{"formula": "BeHgS2", "sg": "I-42d, no. 122", "xc": "HSE06 hybrid DFT", "remark": "doubtful: it includes the strain energy of another functional's geometry", "energy per atom referenced to the P-4m2 structure [meV atom⁻¹]": -56.77}
{"formula": "L12 VRh3", "xc": "HSE12", "V/N [A^3/atom]": 13.1, "measured": "volume 13.66 Å³/atom (diffraction)"}
{"formula": "TiNb3Al4", "sg": "Pm, no. 6", "xc": "PET-OMAD-S (machine-learned potential)", "modulus of rigidity (Hill average) [GPa]": 62.04, "VRH Young's modulus [GPa]": 160.9, "frequency of the highest optical mode at Γ in the computed cell [1/cm]": 348.0, "excess enthalpy over a mechanical mixture of Pnma TiAl and Pnma NbAl [meV atom⁻¹]": -8.347, "νH": 0.297, "longitudinal wave speed cL in a polycrystal [km/s]": 6.237}
{"formula": "Cu8SeO3", "sg": "F-43m, no. 216", "xc": "DFT-LDA", "E_form [eV/atom]": -0.21}
{"formula": "Ga4In2As5Sb", "sg": "P3m1, no. 156", "xc": "PET-MAD-S 1.6 (machine-learned potential)", "single-crystal elastic constant C44 [GPa]": 25.67, "νH": 0.269, "Vickers hardness (empirical model) [GPa]": 4.710, "longitudinal wave speed cL in a polycrystal [km/s]": 4.267, "polycrystalline transverse sound velocity [km/s]": 2.399, "ΘD (elastic) [K]": 269.4}
{"formula": "MgLa2FeSe6", "sg": "R-3, no. 148", "xc": "r2SCAN meta-GGA", "remark": "doubtful", "lowest optical phonon frequency at Γ (imaginary shown as negative) [1/cm]": 42.17}
{"formula": "Al2Te5", "sg": "Cmc21, no. 36", "case": "biaxial ε∥ = +1%, (001) plane", "xc": "HSE06+D3", "V/N [A^3/atom]": 33.5}
{"formula": "ordered CdS0.8Te0.2", "sg": "R3m, no. 160", "xc": "PET-MAD-S 1.6 (machine-learned potential)", "single-crystal elastic constant C44 [GPa]": 12.96, "νH": 0.376, "longitudinal wave speed cL in a polycrystal [km/s]": 3.848, "polycrystalline transverse sound velocity [km/s]": 1.718, "ΘD (elastic) [K]": 192.1}
{"formula": "ZnSnF6", "sg": "P312, no. 149", "xc": "DFT-LDA", "E_form [eV/atom]": -2.53}
{"formula": "Ta2Si3C4Ge", "sg": "I-4m2, no. 119", "case": "biaxial ε∥ = -3%, (110) plane", "xc": "HSE06 hybrid DFT", "V/N [A^3/atom]": 13.2}
{"formula": "Zr2CuZn6", "sg": "P6/mmm, no. 191", "xc": "DFT (PBEsol)", "electron-phonon resistivity at 300 K [μΩ-cm]": 31.4}
{"formula": "γ′-Ni3Al", "sg": "Pm-3m, no. 221", "case": "biaxial ε∥ = +1.2%, (110) plane", "xc": "HSE06 hybrid DFT", "density of states within about 0.2 eV of the Fermi energy [states/eV per atom]": 0.225, "spin polarization near EF [%]": 20.46, "highest spin moment of any atom [Bohr magnetons]": 0.535, "E_strain [meV atom⁻¹]": 3.584, "mean in-plane stress (negative in compression) [GPa]": 4.261, "measured": "unstrained Ni3Al (cubic Cu3Au type (L1_2), Pm-3m): ordered moment 0.075 μB (for Ni, magnetisation)"}
{"formula": "Rb2AuCuSe2", "sg": "C2/m, no. 12", "case": "under uniaxial strain of -1% in the [001] direction", "xc": "r2SCAN+D3(BJ)-ATM+SOC", "V/N [A^3/atom]": 33.2}
{"formula": "PdTe2Se3", "sg": "Pm, no. 6", "xc": "PET-OMAD-S (machine-learned potential)", "bulk modulus K [GPa]": 38}
{"formula": "ZnHgSSe", "sg": "Cc, no. 9", "xc": "Stillinger-Weber (force field)", "modulus of rigidity (Hill average) [GPa]": 27.22, "VRH Young's modulus [GPa]": 72.31, "frequency of the highest optical mode at Γ in the computed cell [1/cm]": 431.7, "excess enthalpy over a mechanical mixture of I-42d Hg2SSe and I-42d Zn2SSe [meV atom⁻¹]": 9.626, "νH": 0.328, "longitudinal wave speed cL in a polycrystal [km/s]": 4.032}
{"formula": "HfTiGe2O8", "sg": "Cmm2, no. 35", "xc": "PET-MAD-S 1.6 (machine-learned potential)", "orientation-averaged phonon thermal conductivity at 300 K [W/(m·K)]": 9.058, "orientation-averaged phonon thermal conductivity at 300 K for isotopically pure material [W/(m·K)]": 9.136}